copper zinc germanium selenide (Cu<sub>2</sub>ZnGeSe<sub>4</sub>) (I-4)
functional: B3LYP
calculated direct band gap: 1.17 eV
experiment: band gap = 1.38 eV (powder, diffuse reflectance)

monoclinic nickel diphosphide (C2/c)
functional: r²SCAN0
a-axis lattice constant: 6.461 Å
b lattice parameter: 5.552 Å
length of lattice vector c: 5.582 Å
∠(a, c): 118.98 °
experiment: a = 6.374, b = 5.616, c = 5.629 Å (single crystal, 100 K, single-crystal X-ray diffraction, on the paper's own axes)

zirconium dodecaboride (ZrB<sub>12</sub>) (Fm-3m)
functional: SCAN
bulk elastic modulus: 243 GPa
experiment: bulk modulus = 234 GPa (from elastic constants measured at low temperature)

B2 YMg
functional: revPBE
V/N: 28.2 Å^3/atom
experiment: volume = 27.37 Å³/atom (diffraction)

niobium pentafluoride (NbF<sub>5</sub>) (C2/m)
functional: PBEsol
remark: it relaxed far from the starting structure
V/N: 18.9 Å^3/atom
experiment: volume = 14.72 Å³/atom (diffraction)

rock salt ytterbium telluride
functional: rev-vdW-DF2
remark: without LO-TO splitting
maximum zone-center phonon frequency (no LO-TO splitting): 120 cm-1
experiment: zone-centre TO phonon = 98 cm⁻¹ (IR)

BaHgS<sub>2</sub> (Pmc2<sub>1</sub>)
functional: HSEsol
V/N: 27.3 Å^3/atom
experiment: volume = 27.86 Å³/atom (296 K, diffraction)

YNiAl<sub>2</sub> (Cmcm)
functional: PBE0
ΔE<sub>f</sub>: -0.72 eV atom⁻¹